formula	symmetry	theory	remark	result	measured
InZnHo	P63/mmc, no. 194	r2SCAN meta-GGA	-	width of the photon-energy range with hyperbolic dispersion 0.00 eV; average imaginary part of the interband relative permittivity (800–2500 nm) 27	-
copper(II) fluoride (CuF2)	Cmmm, no. 65	r2SCAN+U	-	3d-projected electron count per Cu site in the occupied bands 9.1; occupied Cu 3d band center relative to the valence band maximum -2.62 eV; 2p-projected electron count per F site in the occupied bands 5.7; occupied F 2p band center relative to the valence band maximum -2.51 eV	-
Co2MnLa2	Immm, no. 71	r2SCAN meta-GGA	-	net spin moment 0.0 Bohr magnetons per atom	-
C3H10ClNO3	P212121	r2SCAN+rVV10	-	V/N 10 Å^3/atom	volume 10.04 Å³/atom (150 K, diffraction)
AcLaK2Te4	P2/m, no. 10	r2SCAN+rVV10	-	electric field gradient Vzz at La 1.65 ×10²¹ V/m²; lanthanum electric field gradient (EFG) asymmetry parameter 0.24; magnitude of e²qQ/h at the La site 8.24 MHz; highest ν_NQR(La) 1.76 MHz; electric field gradient Vzz at Ac 4.84 ×10²¹ V/m²; actinium electric field gradient (EFG) asymmetry parameter 0.34	-
Al5Nb2Zr	I4/mmm, no. 139	r2SCAN meta-GGA	-	bare Drude plasma energy 3.92 eV; minimum principal-axis bare plasma energy ħω_p,min 2.74 eV; first (lowest) plasmon energy 17.58 eV; percentage of solar radiation absorbed by an opaque slab 42 %; visible light transmittance of a 10 nm film 19 %; width of the photon-energy range with hyperbolic dispersion 0.00 eV	-
VCuTe2	P21/m, no. 11	r2SCAN meta-GGA	-	d ln μ/d ln V of the magnetic moment μ 0.54; bulk modulus of elasticity 55.0 GPa	-
Y5Si2B8	P4/mbm, no. 127	r2SCAN meta-GGA	-	electric field gradient Vzz at Si -2.93 ×10²¹ V/m²; silicon electric field gradient (EFG) asymmetry parameter 0.28	-
NiTi3Si3	C2/m, no. 12	r2SCAN meta-GGA	-	incompressibility 165 GPa	-
MoCoKCl6	C2, no. 5	r2SCAN+U+rVV10	-	average volume of potassium atoms by Bader partitioning 21.6 Å3; average volume of cobalt atoms by Bader partitioning 10.5 Å3; average volume of molybdenum atoms by Bader partitioning 14.1 Å3; average volume of chlorine atoms by Bader partitioning 30.8 Å3	-
Pd2LaP2	I4/mmm, no. 139	r2SCAN meta-GGA	-	resistivity × MFP, worst axis 19.3 ×10⁻¹⁶ Ω m²	-
Am2Ce3O10	C2/m, no. 12	r2SCAN meta-GGA	-	net spin moment 0.0 Bohr magnetons per atom	-
Ce2Te7O17Cl2	P2/c, no. 13	r2SCAN meta-GGA	-	electric field gradient Vzz at Ce 14.4 ×10²¹ V/m²; cerium electric field gradient (EFG) asymmetry parameter 0.62; electric field gradient Vzz at Cl 3.20 ×10²¹ V/m²; chlorine electric field gradient (EFG) asymmetry parameter 0.78; magnitude of e²qQ/h at the Cl site 6.32 MHz; highest ν_NQR(Cl) 3.47 MHz	-
ZnPtPdBa	R3m, no. 160	r2SCAN meta-GGA	-	5p-projected electron count per Ba site in the occupied bands 6.0; normalized first moment of the occupied Ba 5p projected density of states about EF -13.58 eV; 4d-projected electron count per Pd site in the occupied bands 9.6; normalized first moment of the occupied Pd 4d projected density of states about EF -2.69 eV; 5d-projected electron count per Pt site in the occupied bands 9.4; normalized first moment of the occupied Pt 5d projected density of states about EF -2.78 eV	-
Mo6SnTe6	C2/m, no. 12	r2SCAN+rVV10	-	5s-projected electron count per Sn site in the occupied bands 1.9; normalized first moment of the occupied Sn 5s projected density of states about EF -6.84 eV; 5p-projected electron count per Sn site in the occupied bands 1.9; 4d-projected electron count per Mo site in the occupied bands 5.2; normalized first moment of the occupied Mo 4d projected density of states about EF -2.96 eV; 5s-projected electron count per Te site in the occupied bands 1.8	-
Au7Sr2Sb	P-4m2, no. 115	r2SCAN meta-GGA	-	average volume of strontium atoms by Bader partitioning 19.0 Å3; average volume of gold atoms by Bader partitioning 24.3 Å3; average volume of antimony atoms by Bader partitioning 24.3 Å3	-
Ga7Pt4Ca3	C2/m, no. 12	r2SCAN meta-GGA	-	real part of the relative permittivity at 633 nm -11; imaginary relative permittivity (2nk) at 633 nm 20	-
SnPbAg2Cl6	R3, no. 146	r2SCAN+SOC	-	electronic band gap at the r2SCAN+SOC level 2.69 eV	-
ZrRbCsF6	P-31c, no. 163	r2SCAN meta-GGA	-	me* (∥ ab) 0.74 m_0; electron m* (∥ c) 0.67 m_0	-
Au2AgPd6	C2/m, no. 12	r2SCAN meta-GGA	-	4d-projected electron count per Pd site in the occupied bands 9.4; normalized first moment of the occupied Pd 4d projected density of states about EF -2.15 eV; 4d-projected electron count per Ag site in the occupied bands 9.8; normalized first moment of the occupied Ag 4d projected density of states about EF -4.17 eV; 5d-projected electron count per Au site in the occupied bands 9.7; normalized first moment of the occupied Au 5d projected density of states about EF -3.92 eV	-
VBi2O5	Ama2, no. 40	r2SCAN+U	-	mean Bader effective charge QB of Bi 1.97 e; mean Bader effective charge QB of V 2.10 e; mean Bader effective charge QB of O -1.21 e	-
IrCoTlCl6	C2, no. 5	r2SCAN+U+rVV10	-	formation enthalpy -0.9 eV per atom	-
BiSnP	C2/m, no. 12	HSE06 hybrid DFT	-	calculated E_gap with SO coupling 0.00 eV	-
Ga2PdNiSr	I-4m2, no. 119	r2SCAN meta-GGA	-	mean Bader effective charge QB of Sr 1.40 e; mean Bader effective charge QB of Ni -0.42 e; mean Bader effective charge QB of Pd -0.82 e; mean Bader effective charge QB of Ga -0.08 e	-
ScWO4	Cmmm	r2SCAN+U	-	formation enthalpy -2.9 eV per atom	-
C10H9Cl2NO3	P-1, no. 2	r2SCAN+rVV10	-	V/N 10 Å^3/atom	-
AuAg3SeS	I213, no. 199	r2SCAN meta-GGA	-	V/N 20 Å^3/atom	-
MnAl5	P6322	r2SCAN meta-GGA	-	Al–Al nearest-neighbor distance 2.74 Å; NN Mn–Al separation 2.74 Å	-
Ba2PoI2	P-3m1, no. 164	r2SCAN+rVV10	-	average electron effective mass 0.50 m_0	-
V4La3SrO16	P-4m2, no. 115	r2SCAN meta-GGA	-	net spin moment 0.0 Bohr magnetons per atom	-
Zr5O2N5	C2/m	r2SCAN meta-GGA	metallic, and in good metals electrons carry most of the heat	electronic thermal conductivity from the Wiedemann–Franz law at room temperature 13 W m-1 K-1; ratio of bulk modulus to shear modulus 1.87; longitudinal sound velocity vL 7.97 km s⁻¹; shear sound velocity 4.45 km s⁻¹; average sound velocity 4.96 km s⁻¹; Debye temperature 645 K; minimum lattice contribution to the thermal conductivity 1.8 W m-1 K-1	-
CrRbF6	R-3, no. 148	HSE06 hybrid DFT	-	highest Cr on-site moment magnitude within atom-centered spheres 0.86 μB	-